First-principles data

Formula	Symmetry	experiment	Functional	Remark	Result
CsTaF6	R-3	-	DFT-r2SCAN	-	theoretical minimum direct band gap 7.20 eV
ThSiO4	P21/c	-	DFT-HSE06	-	theoretical minimum direct band gap 7.03 eV
Te$_{2}$O$_{5}$	P2$_{1}$	-	DFT-HSE06	-	theoretical minimum direct band gap 3.36 eV
TlInBr$_{2}$	Pmma	-	DFT-HSE06	-	theoretical minimum direct band gap 1.94 eV
KNaO	P4/nmm	-	DFT-r2SCAN	-	theoretical minimum direct band gap 3.14 eV
ZrOS	Pnma	-	r²SCAN+rVV10	-	theoretical minimum direct band gap 2.66 eV
rhombohedral CsGeBr$_{3}$	R3m	-	DFT-HSE06	-	theoretical minimum direct band gap 1.31 eV
BaNH	P4/nmm	-	DFT-HSE06	-	theoretical minimum direct band gap 2.54 eV
AgFe$_{2}$GaTe$_{4}$	I$\bar{4}$2m	-	DFT-HSE06	-	theoretical minimum direct band gap 2.00 eV
Sm$_{4}$O$_{4}$Se$_{3}$	Amm2	optical gap = 1.9 eV (roughly, at an unstated temperature, by diffuse reflectance)	DFT-HSE06	4f levels left out	theoretical minimum direct band gap 2.16 eV
LiAuO$_{2}$	C2/m	-	DFT-r2SCAN	-	theoretical minimum direct band gap 1.86 eV
Mo2Se3S	P3m1	-	DFT-HSE06	-	theoretical minimum direct band gap 1.50 eV
spinel MgSc$_{2}$Te$_{4}$	-	-	DFT-HSE06	-	theoretical minimum direct band gap 1.13 eV
Li3In3W2O12	R3	-	DFT-HSE06	-	theoretical minimum direct band gap 4.54 eV
hexagonal Na$_{3}$Bi	P6$_{3}$/mmc	Na3Bi (6-layer polytype, P63/mmc): band gap = 0.07 eV (film, 4 layers, 4.5 K, scanning tunnelling spectroscopy)	DFT-r2SCAN	-	theoretical minimum direct band gap 0.28 eV
scheelite-type BaMoO$_{4}$	I4$_{1}$/a	band gap = 4.43 eV (Urbach fit of absorption edge)	DFT-HSE06	-	theoretical minimum direct band gap 5.59 eV
Ag$_{2}$AuI$_{3}$	P3m1	-	DFT-HSE06	-	theoretical minimum direct band gap 1.47 eV
HfZr$_{2}$I$_{2}$Br$_{4}$	Cm	-	DFT-HSE06	-	theoretical minimum direct band gap 1.67 eV
SrCa$_{2}$Cl$_{6}$	P$\bar{3}$1m	-	DFT-HSE06	-	theoretical minimum direct band gap 6.99 eV
HgSeO2F	P21/c	-	DFT-HSE06	-	theoretical minimum direct band gap 4.18 eV
Cu$_{2}$CoAlO$_{4}$	P2/m	-	DFT-HSE06	-	theoretical minimum direct band gap 2.81 eV
In3AsSe2S	Amm2	-	HSE06+D3	-	theoretical minimum direct band gap 1.60 eV; D$_{calc}$ 5.16 g cm⁻³; decomposition energy (negative if stable) 37 meV per atom
Zn$_{2}$GeSiAs$_{4}$	P222$_{1}$	-	DFT-HSE06	-	theoretical minimum direct band gap 1.52 eV
Ge$_{2}$TeSe	R$\bar{3}$m	-	HSE06+D3	-	theoretical minimum direct band gap 0.33 eV; D$_{calc}$ 6.31 g cm⁻³; decomposition energy (negative if stable) 43 meV per atom